First-principles data

Within DFT (LDA), monoclinic BaMoO4 (space group P21/m, monoclinic) is found to have an energy of formation of -2.82 eV/atom. Measurements on BaMoO4 (scheelite, tetragonal, I41/a) find a formation enthalpy of -1548 kJ/mol (powder, 298.15 K, solution calorimetry).
Hf2TiPt9 (space group P-3m1) (-2.25% biaxial strain in the (0001) plane) was studied in DFT-PBEsol (remark: without LO-TO splitting), where its top optical phonon equals 212 cm-1.
monoclinic ZnBr3 (space group C2, monoclinic) was studied in DFT-PBEsol (remark: doubtful), where its lattice constant c equals 9.058 Å.
Within rVV10, monoclinic GaSiTe3 (space group C2/m, monoclinic) is found to have a lowest optical phonon at the zone centre (negative if imaginary) of 40.67 cm⁻¹.
CdMgZnTe3 (space group Cc) was studied in DFT-PBEsol, where its energy of formation equals -0.53 eV/atom.
Within DFT (LDA), Sn7Ge3PbSi (space group P3m1) (at 1.5 GPa) is found to have a density of states within about 0.4 eV of the Fermi level of 0.068 states/eV per atom.
tetragonal LaPdIrGe2 (space group I-4m2, tetragonal) was studied in BLYP, where its energy of formation equals -0.69 eV/atom.
trigonal NaLiTa2S4 (space group P-3m1, trigonal) was studied in DFT-HSE06, where its volume equals 16.5 Å³/atom.
Within non-SCC DFTB (tight binding), cubic Si3N4 (under biaxial strain of +3% in the (111) plane, other dimensions fixed) (remark: without LO-TO splitting) is found to have a top optical phonon of 736 cm-1. In the lab, unstrained Si3N4 (beta, P63/m) shows a highest zone-centre phonon of 1045 cm⁻¹ (ceramic, 300 K, micro-Raman).
Within DFT-PBEsol, cubic Ag4Cu4BiSb3 (space group P-43m, cubic) is found to have a volume of 19.3 Å³/atom.
trigonal ZrMo2SiC4 (space group P3m1, trigonal) (biaxially strained by +0.5% in the (10-10) plane) was studied in DFT-HSE06, where its density of states within about 0.2 eV of the Fermi level equals 0.242 states/eV per atom, its energy relative to the unstrained cell equals 0.569 meV/atom and its mean in-plane stress, positive in tension equals 1.478 GPa.
monoclinic Cs2NaTaTeSe3 (space group Cm, monoclinic) was studied in DFT-r2SCAN, where its mean distance from Se to its nearest neighbour equals 2.399 Å and its mean distance from Te to its nearest neighbour equals 2.653 Å.
rhombohedral AlB6N4P3 (space group R3m, rhombohedral) (under biaxial strain of +3% in the (0001) plane, other dimensions fixed) was studied in MACE-MPA-0 (machine-learned potential) (remark: without LO-TO splitting), where its top optical phonon equals 1028 cm-1.
Within MACE-MPA-0 (machine-learned potential), PbHg4Se5 (space group Imm2) is found to have a lowest optical phonon at the zone centre (negative if imaginary) of 13.47 cm⁻¹.
Within PET-OMat-S (machine-learned potential), EuGe2-type BaSi2 (under uniaxial strain of +2.4% in the [0001] direction) (remark: without LO-TO splitting) is found to have a top optical phonon of 401 cm-1. Experimentally, BaSi2 (orthorhombic, Pnma) has a highest zone-centre phonon of 486 cm⁻¹ (film, Raman microscopy).
Within DFT-PBEsol, tetragonal Cu2GaSbSe4 (space group I-42m, tetragonal) (remark: without LO-TO splitting) is found to have a top optical phonon of 232 cm-1.
Within DFT-PBEsol, ThSi2-type YSi2 (space group I41/amd) (+3% biaxial strain in the (110) plane) (remark: without LO-TO splitting) is found to have a top optical phonon of 411 cm-1.
cristobalite-type GeO2 (space group P41212, tetragonal) (under uniaxial strain of +1.5% in the [100] direction) was studied in DFT-PBEsol (remark: without LO-TO splitting), where its top optical phonon equals 913 cm-1. When unstrained GeO2 (rutile, P42/mnm) is measured, the highest zone-centre phonon is 870 cm⁻¹ (single crystal, nonpolarized backscattering Raman).
rhombohedral Ga2PbBr6 (space group R3, rhombohedral) (biaxially strained by -1.5% in the (0001) plane) was studied in SevenNet-0+D3(BJ) (machine-learned potential), where its volume equals 31.9 Å³/atom.
Within optB88-vdW, A7 Sb (remark: without LO-TO splitting) is found to have a top optical phonon of 149 cm-1. Measurements on it find a highest zone-centre phonon of 149.2 cm⁻¹ (rhombohedral beta-phase (grey arsenic type), Raman spectroscopy).
Within DFT-PBEsol, tetragonal ZnAl2SnN4 (space group I-42m, tetragonal) is found to have an energy of formation of -0.74 eV/atom.
Within rVV10, cubic RuNiMgGa (space group F-43m, cubic) is found to have an energy of formation of -0.24 eV/atom.
rhombohedral In6GaP7 (space group R3m, rhombohedral) was studied in DFT-HSE06, where its theoretical band gap equals 1.27 eV.
orthorhombic Hg3ZnSe2Te2 (space group Amm2, orthorhombic) was studied in Stillinger-Weber (force field), where its volume equals 29.4 Å³/atom.